crystal, space group, case, method, calculated band gap E_g [eV], lab value
trigonal zirconium tungsten carbide (ZrWC), #156, on the lattice of TiWC, r2SCAN, 0.00, -
tetragonal scandium gallium aluminum nitride (ScGaAl₂N₄), #99, -, PBE0, 2.61, -
SiGe, P-6m2, -, LDA, 0.33, "Si0.5Ge0.5 (alloy, amorphous): optical gap = 1.43 eV (film, hydrogenated a-Si,Ge:H, about 50 at.% Ge, magnetron sputtered, Tauc plot)"
cristobalite-type BAsO₄, -, "+1.5% biaxial strain in the (001) plane, other dimensions held", r2SCAN+D3(BJ), 5.43, -
tetragonal Ge₃Si, #115, -, GFN1-xTB (tight binding), 0.20, -
chalcopyrite AlLiTe₂, -, -, PBEsol, 2.24, -
tetragonal aluminum indium selenide (AlInSe₂), #140, -, PBEsol, 0.00, -
2H-SnS₂, -, "+1.6% biaxial strain in the (0001) plane, other dimensions held", GW (G₀W₀@PBE), 1.85, SnS2 (P-3m1): band gap = 2.1 eV (n-type)
hcp Mg, #194, at 8 GPa, r2SCAN, 0.00, "Mg (hex, P63/mmc) at ambient pressure: band gap = 0 eV (a metal, no gap)"
tetragonal niobium tantalum vanadium carbide (NbTa₂VC₄), #123, on the lattice of HfTa2VC4, SCAN, 0.00, -
B1 MgS, -, +1.5% shear strain between [110] and [001], HSE06@PBE, 3.83, -
tetragonal potassium lithium telluride (KLiTe), #129, +1% uniaxial strain along [001], mBJ, 3.97, -
rhombohedral AlBN₂, #160, "+1% uniaxial strain along [0001], other dimensions held", PBE0@PBE, 5.04, -
rock salt PbS, -, +1.2% biaxial strain in the (001) plane, r2SCAN, 0.77, "unstrained PbS (Fm-3m): band gap = 0.41 eV (powder, diffuse reflectance)"
trigonal magnesium cadmium sulfide (MgCdS₂), #156, -, LDA, 1.91, -
rock salt MgSe, -, at 4.5 GPa, HSE06, 2.81, "MgSe (zincblende, F-43m) at ambient pressure: band gap = 4.0 eV"
antifluorite Na₂S, -, -, GW (G₀W₀@PBE), 4.28, -
trigonal lead magnesium sulfide (Pb₂MgS₃), #164, -, LDA, 0.20, -
ZnSiN2, P3m1, -, HSE06, 2.04, -
Cs2PbCl6, Fm-3m, -, HSE06, 2.54, -
trigonal magnesium cadmium zinc telluride (MgCdZnTe₃), #156, -, HSE06@PBE, 1.81, -
trigonal Al₂BAs₃, #156, +2.4% shear strain between [1-100] and [0001], PBEsol+D3(BJ), 0.44, -
tetragonal RhAgCu₂ intermetallic, #123, -, r2SCAN, 0.00, -
α-Ta, -, +0.75% biaxial strain in the (001) plane, PBE, 0.00, "unstrained Ta (Im-3m): band gap = 0 eV (a metal, no gap)"